Computed values

compound, symmetry, experimental value, method, result
NbHS2, P63/mmc, -, "r²SCAN+D4, averaged at 300 K", average hole effective mass 0.90 m0
TlAg3S2, C2/m, -, r2SCAN, ρ 7.36 g/cm3; energy above the lowest-energy combination of other phases 33 meV atom⁻¹; cohesive energy per atom 2.96 eV/atom
CsYTe₂, R3̄m, -, r²SCAN+rVV10, electron effective mass in the lightest direction 0.45 m0; heaviest principal electron mass 8.20 m0; DOS effective mass of electrons mde 1.98 m0; CB to CB+1 separation ΔE at the CBM k-point 0.34 eV; minimum interband spacing to the next-higher band over near-edge electron states 0.25 eV; smallest principal effective mass of holes 0.43 m0
BiHF₆, P2₁, -, r²SCAN+rVV10, ρ 5.21 g/cm3; cohesive energy per atom 3.17 eV/atom
Rb₂NaCuS₂, C2/c, -, r2SCAN, volume per atom 29.3 A^3/atom
AgSr₂YS₄, Cmmm, -, r2SCAN, volume per atom 24.9 A^3/atom
CsIO2, Amm2, -, r2SCAN, r2SCAN high-frequency relative permittivity 3.64
K₂AgAs₃Se₆, P2₁/c, -, r²SCAN+rVV10, lowest optical phonon frequency ω_opt(Γ) 23 cm⁻¹; highest zone-centre phonon wavenumber with the longitudinal-optical (LO) correction 282 cm⁻¹
Li4PdHg2Cd, R-3m, -, r2SCAN, ρ 8.32 g/cm3; energy above the lowest-energy combination of other phases 32 meV atom⁻¹; cohesive energy per atom 1.90 eV/atom; electronic density of states at the Fermi level N(EF) 0.31 per eV per atom
Zr₂SeS₂, C2/m, -, "r²SCAN, from the Fermi surface", direction-averaged plasma frequency 3.59 eV
Li₂BaSi, Pmmn, volume = 25.00 Å³/atom (diffraction), r2SCAN, volume per atom 24.7 A^3/atom
NaHg₂InO₄, P3̄m1, -, r2SCAN, ρ 7.86 g/cm3; energy above the lowest-energy combination of other phases 230 meV atom⁻¹; cohesive energy per atom 2.88 eV/atom; electronic density of states at the Fermi level N(EF) 0.26 per eV per atom
LiBS₂, I4̄2d, -, "Pollmann-Büttner model on r²SCAN, with the ions' screening", direct exciton binding energy including phonon screening 0.0724 eV; radius of the direct exciton with lattice screening 13.2 Å
CuBO₂, R3̄m, -, HSE06, ΔEf -1.02 eV/atom
CaHo₃Ni₄B₁₆, I4̄m2, -, PBEsol, bulk elastic modulus 194 GPa
Li₃MgF₂, R3̄m, -, r²SCAN+rVV10, width of the photon-energy interval showing hyperbolic behaviour 3.24 eV; C*ab 2; lightness L* 79; a* 1; b* (yellowness/blueness) -2; smallest principal plasma frequency ħω_p 0.98 eV